DFT-r2SCAN predicts that Zn₂Ta₂O₇ (C2/m, No. 12) has an atomic volume of 13 Å³/atom. DFT-r2SCAN predicts that Y₆Ir₅ (I4/mmm, No. 139) has an atomic volume of 22 Å³/atom. r2SCAN+rVV10 predicts that ZrRh₂Cu (P4/mmm, No. 123) has an atomic volume of 15 Å³/atom. r2SCANh predicts that Mg₁₁Zn₂₄GeO₃₆ (Fmm2, No. 42) has an atomic volume of 12 Å³/atom. DFT-PBEsol gives MgNi₅As₂ (Immm, No. 71) an atomic volume of 13 Å³/atom. r2SCAN+rVV10 gives CCl₂F₂ (Fdd2, No. 43) an atomic volume of 19 Å³/atom. HSEsol gives tetragonal double perovskite Sr₂GaSbO₆ an atomic volume of 12 Å³/atom. DFT-r2SCAN gives Ti₄GeSi₇C (I2₁2₁2₁, No. 24) (NSP calculation) an atomic volume of 13 Å³/atom. HSE06+D3 predicts that HgGeTe (P3m1) has an atomic volume of 26 Å³/atom. DFT-r2SCAN gives SrCaRu2O6 (Pmc21) an atomic volume of 12 Å³/atom. DFT-r2SCAN gives LiSbTeO₆ (R3, No. 146) an atomic volume of 11 Å³/atom. DFT-HSE06 gives CaReN3 (C2/c) an atomic volume of 16 Å³/atom. r2SCAN+rVV10 predicts that Ag2W2O7 (P-1) has an atomic volume of 13 Å³/atom. Measurements on Ag2W2O7 (P-1) find a volume of 13.88 Å³/atom (diffraction). r2SCAN+rVV10 gives Zr₃Sb (Cmcm, No. 63) an atomic volume of 23 Å³/atom. DFT-r2SCAN predicts that Pr₃CuSi₂ (Pnma, No. 62) has an atomic volume of 25 Å³/atom. r2SCAN+rVV10 predicts that CuGeSiP₃ (Cm, No. 8) has an atomic volume of 18 Å³/atom.